MS2 gives praseodymium sesquioxide [P-3m1, trigonal] ([0001] axis strained uniaxially by -0.5%) a calculated band gap Eg of 0.27 eV. In the lab, unstrained Pr2O3 (hexagonal, P-3m1) shows a band gap of 3.8 eV.
SCAN predicts that ScLuTa2O8 [P2] (remark: doubtful: the cell isn't fully relaxed) has a calculated band gap Eg of 4.67 eV.
PBE0@PBE predicts that Tl3AsSe2S [Cm] (-1.6% uniaxial strain along [001]) has a calculated band gap Eg of 2.08 eV.
DFT-PBE gives Ga4PAs2Sb [Amm2, orthorhombic] (+2% axial strain along [010] at fixed cross-section) a calculated band gap Eg of 0.00 eV.
DFT-PBEsol gives InGaAl2P4 [P3m1, trigonal] (P3m1 configuration, 30% heteroatomic pairs) a calculated band gap Eg of 1.09 eV.
DFT-HSE06 gives InAlAs2 [P3m1, trigonal] a calculated band gap Eg of 1.15 eV.
DFT (LDA) gives Sn2PI [Pmc2_1, orthorhombic] (ε_biax = -1.5% in the (100) plane) a calculated band gap Eg of 0.00 eV.
GW (G₀W₀@PBE) gives orthorhombic BTO (ε_biax = +1.5% in the (010) plane) a calculated band gap Eg of 3.72 eV. Experimentally, BaTiO3 (perovskite) has a band gap of 3.2 eV (approximate, undoped).
HSE03 predicts that ScAl3N4 [Cm] (on the lattice of GaAl3N4) has a calculated band gap Eg of 5.17 eV.
HSE06@PBE gives cubic CsPbF3 [Pm-3m] a calculated band gap Eg of 3.67 eV.
DFT-HSE06 gives a nanosheet of germanium monotelluride a calculated band gap Eg of 0.88 eV.
HSE06@PBE predicts that Ca3PSb [Pmm2, orthorhombic] (remark: doubtful: the step to a band edge, which was taken from another method's bands, may not hold here) has a calculated band gap Eg of 0.94 eV.
DFT-PBEsol predicts that Co3NiSi8 [Cmmm, orthorhombic] (ε_biax = -3% in the (001) plane) has a calculated band gap Eg of 0.00 eV.
DFT-r2SCAN predicts that ScNbO4 [P-4m2] has a calculated band gap Eg of 2.24 eV. Experiment gives ScNbO4 (monoclinic wolframite-type, P2/c) a band gap of 4.8 eV (powder, UV-vis diffuse reflectance).
DFT-r2SCAN gives Cu4InGa3O8 [P-3m1, trigonal] (ε_biax = +2% in the (10-10) plane) a calculated band gap Eg of 0.71 eV.
r2SCAN+SOC predicts that Hf2NbTi5Si8 [Pmm2, orthorhombic] (ε_biax = +2.4% in the (010) plane) has a calculated band gap Eg of 0.00 eV.